DFT results

## HfGe2BiO8 in I-4m2
DFT (PBEsol) results
elastic modulus C33: 377.6 GPa
elastic modulus C44: 71.29 GPa
ν_VRH: 0.323
longitudinal wave velocity of the polycrystalline aggregate: 6.021 km s⁻¹
transverse elastic wave velocity in the polycrystal: 3.081 km s⁻¹
θD^el: 444.1 K

## Al2WO6 in P42/mnm, Mo substituting for W, 1 in 4
WC results
remark: doubtful: it includes the strain energy of another functional's geometry
substitution energy E_sub: 1.15 eV

## orthorhombic LaTiO3 in Pnma
r2SCAN meta-GGA results
volume: 12.3 Å³ per atom
expt.: volume 12.52 Å³/atom (diffraction)

## InGa3Te2Se2 in Cm, sheet, 1 layer
rev-vdW-DF2 results
reciprocal of the direction-averaged inverse hole effective mass: 0.205 m_e

## Mg2Sc2Co in I4/mmm
PBEsol+SOC results
electronic DOS in a window of about ±0.2 eV centered on the Fermi energy: 0.580 states/eV per atom
maximum spin magnetic moment on a single atom: 0.758 Bohr magnetons
magnitude of the largest atomic orbital magnetic moment: 0.034 Bohr magnetons

## Y6Al2O(111) in Fm-3m, 10.9 Å thick
HISS results
work function: 3.60 eV

## CuZnBi in F-43m
DFT-LDA results
electronic DOS in a window of about ±0.4 eV centered on the Fermi energy: 0.338 states/eV per atom

## Nb4AlC2As in P-6m2, neutral antisite aluminum on the arsenic sublattice, 32 atoms/cell
HSE06 hybrid DFT results
electronic DOS in a window of about ±0.4 eV centered on the Fermi energy: 0.280 states/eV per atom

## FeAsTe(010) in P21/c, 12.1 Å thick
HSEsol results
calculated electronic band gap: 1.30 eV

## SrAg2InGa in Imm2, (010) surface, 4.5 Å film
vdW-DF-C09 results
work function: 3.39 eV

## Cs2LaLuS4 in P-3m1, strontium on the lanthanum site, 1/4 substitution
DFT-LDA results
remark: doubtful: it includes the strain energy of another functional's geometry
substitution energy E_sub: 2.34 eV

## W3B in Cmcm, neutral vacant tungsten site (11-fold site), 24 atoms/cell
DFT (PBEsol) results
electronic DOS in a window of about ±0.4 eV centered on the Fermi energy: 0.539 states/eV per atom